Simulation summary

TiGe₂O₆ in C222
functional: DFT (PBE)
remark: doubtful
mean distance from the Ge site to its 4 nearest neighbours: 1.756 Å

Ca₂TiZrO₆ in P4/mmm, at 2 gigapascals
functional: DFT (r2SCAN)
volume: 13 Å³/atom

C54 TiSi2 in Fddd, +2.4% biaxial strain in the (001) plane
functional: DFT (PBEsol)
density of states within about 0.2 eV of the Fermi level: 0.362 states/eV per atom
energy relative to the unstrained cell: 15.96 meV/atom
mean in-plane stress, positive in tension: 7.514 GPa

Hf₂TiO₆ in Immm
functional: DFT (PBEsol)
lowest optical phonon at the zone centre (negative if imaginary): -181.1 cm⁻¹

InGa₃Al₂P₆ in Pm
functional: DFT (r2SCAN)
hole mass (harmonic mean over directions): 0.405 m_e

YNi₂Si₂ in I4/mmm
functional: LDA+SOC
density of states within about 0.2 eV of the Fermi level: 0.611 states/eV per atom

Li₂Sr in Fd3̄m
functional: DFT (PBEsol)
density of states within about 0.2 eV of the Fermi level: 0.999 states/eV per atom

MoWS₂Se₂ in P6̄m2
functional: PBE+D3(BJ)
volume: 18 Å³/atom

CdIn2S4 in Fd-3m
functional: DFT-LDA
mean electron mass: 0.11 m_e
experimental value: electron mass 0.19 m_e (single crystal, density-of-states mass from Seebeck and Hall measurements)

AsGa₃N₂Sb₂ in Cm
functional: DFT (PBEsol)
density: 6.261 g/cm³
mean distance to the nearest neighbour: 2.145 Å
lattice constant a: 11.89 Å
lattice constant b: 3.164 Å
lattice constant c: 8.563 Å
β of the conventional cell: 113.8 °

GaB₂N₂As in P3m1
functional: DFT (r2SCAN)
density of states within about 0.2 eV of the Fermi level: 0.019 states/eV per atom

CuAu-ordered GaAlN₂ in P4̄m2, +3% [001] uniaxial strain
functional: DFT (PBE)
remark: without LO-TO splitting
top optical phonon: 671 cm-1